r²SCAN+rVV10 shifted to the HSE06 gap run on monoclinic GaAl2Sb3 in Cc finished: long-wavelength index of refraction = 3.30, clamped-ion dielectric permittivity ε(∞) = 10.9, n(589 nm) = 4.07, Δn (long-wavelength limit) = 0.006, Δn at 589 nm = 0.048, direct absorption onset at α = 1 μm⁻¹ = 1.88 eV
r2SCAN run on hexagonal K3Fe2H9 in P6_3/mmc finished: V_zz at the Fe nucleus = 4.98 ×10²¹ V/m², asymmetry parameter of the electric field gradient at Fe = 0.86
GW (G₀W₀@r²SCAN) run on orthorhombic SnSe in Pnma finished: calculated minimum direct energy gap = 1.52 eV, quasiparticle residue at the top of the valence band = 0.77, quasiparticle residue at the bottom of the conduction band = 0.79, calculated band-gap energy (incl. SOC) = 1.25 eV, calculated SOC-corrected minimum direct gap = 1.50 eV; vs experimental value: smallest direct gap = 1.3 eV (bulk), band gap = 0.9 eV (orthorhombic GeS type)
r²SCAN+rVV10 shifted to the HSE06 gap run on monoclinic CaCdI4 in C2/m finished: long-wavelength index of refraction = 2.09, clamped-ion dielectric permittivity ε(∞) = 4.37, n(589 nm) = 2.18, Δn (long-wavelength limit) = 0.028, Δn at 589 nm = 0.033, Abbe number = 17
r2SCAN run on tetragonal Ba2Au3Zn4Ga in P-4m2 finished: width of the hyperbolic region = 0.00 eV, mean imaginary dielectric constant ε₂ due to interband transitions at wavelengths of 800 to 2500 nm = 40
r²SCAN+rVV10 run on cubic Rb3Bi in Fm-3m finished: band-gap shift per unit pressure = 201 meV/GPa, calculated dE_g/d ln V = -2.52 eV, calculated dE_g^dir/d ln V = -3.43 eV, K = 12.5 GPa
r²SCAN+U run on Li2CuCdF6 in C2/c finished: magnetization M = 0.1 μB/atom
r²SCAN+rVV10 run on triclinic C18H16FNO2S2 in P-1 finished: atomic volume = 10 Å³ per atom